Computed values

TiRuAl2 [F-43m], +2.4% biaxial strain in the (001) plane / PBEsol / calculated bandgap energy: 0.63 eV
W2GaP [P4mm], on the lattice of W2SiP / HSEsol / calculated bandgap energy: 0.00 eV
Ti2Ru3AgAl2 [P4/mmm] / r2SCAN / calculated bandgap energy: 0.00 eV
Sr2SiO4 [I4/mmm], on the lattice of Ca2SiO4 / RS-DDH / calculated bandgap energy: 6.49 eV
La$_2$Y$_2$PSbBi$_2$ [P2/m], +1.2% isotropic strain within the (100) plane / HSE06 / calculated bandgap energy: 0.00 eV
GaNa$_2$F$_5$ [P4/mmm] / HSE06 / calculated bandgap energy: 7.37 eV
orthorhombic CdP$_2$, -1% uniaxial deformation along [010] / r²SCAN50 / calculated bandgap energy: 4.25 eV; vs expt.: unstrained CdP2 (phase not stated): band gap 2.02 eV
SnTe [Pnma] / HSE06 / calculated bandgap energy: 0.49 eV; vs expt.: SnTe (NaCl type, Fm-3m): band gap 0.18 eV (at L)
CdBr3 [C2] / DSH / calculated bandgap energy: 4.77 eV
Nb3ZrS5Te3 [P3m1] / r²SCAN+D3(BJ) / calculated bandgap energy: 0.00 eV
MgTe [Fm-3m], at 0.5 GPa / QSGW / calculated bandgap energy: 1.66 eV; vs expt.: MgTe (phase not stated) at ambient pressure: band gap 3.5 eV (approximate)
Hg$_3$CdSe$_2$STe [Cm] / LAK / calculated bandgap energy: 0.00 eV
AlGa$_5$P$_6$ [C222] / r2SCAN / calculated bandgap energy: 1.88 eV
CsKWO2F4 [Cm], +3% biaxial strain in the (001) plane, other dimensions held / r2SCAN / calculated bandgap energy: 3.51 eV
La$_2$SrS$_2$H$_4$ [I4/mmm], lattice parameters set to SrAc$_2$S$_2$H$_4$ values / r²SCAN+D3(BJ)-ATM / calculated bandgap energy: 1.66 eV
Ag2CdSiS4 [Pmn21], +0.8% biaxial strain in the (010) plane / HSE06 / calculated bandgap energy: 2.19 eV; vs expt.: unstrained Ag2CdSiS4 (Pmn21): band gap 2.56 eV (powder, diffuse reflectance)
AlInN$_2$ [R$\bar{3}$m], (11$\bar{2}$0) in-plane biaxial strain of +1.6%, no out-of-plane cell relaxation / PBEsol / calculated bandgap energy: 1.67 eV; vs expt.: Al0.5In0.5N (alloy, wurtzite, P63mc): optical gap 2.56 eV (film, sputtered on sapphire, degenerate n-type 10^20-10^21 cm-3, Burstein-Moss shifted)
CuK$_4$TlO$_2$S [P4/mmm] / MS-B86bl / calculated bandgap energy: 1.54 eV
Nb4Mo3Pt [Pmmm], +4.5% biaxial strain in the (001) plane, other dimensions held / r²SCAN+SOC / calculated bandgap energy: 0.00 eV
VScBa$_2$O$_6$ [Fm$\bar{3}$m] / MGGAC / calculated bandgap energy: 1.82 eV
Mn$_2$B [I4/mcm], +1% isotropic strain within the (100) plane / HSE06 / calculated bandgap energy: 0.00 eV; vs expt.: unstrained Mn2B (phase not stated): band gap 0 eV (a metal, no gap)
CdMgZnTe3 [Cc] / TASK / calculated bandgap energy: 2.83 eV
Ga$_2$Ru$_3$Mn [P$\bar{3}$m1], lattice parameters set to MnNi$_3$Ga$_2$ values / PBEsol+DMFT / calculated bandgap energy: 0.00 eV
Ge$_2$Sn$_4$Se$_5$Te [P3m1], -0.5% isotropic strain within the (11$\bar{2}$0) plane / HSE06 / calculated bandgap energy: 0.46 eV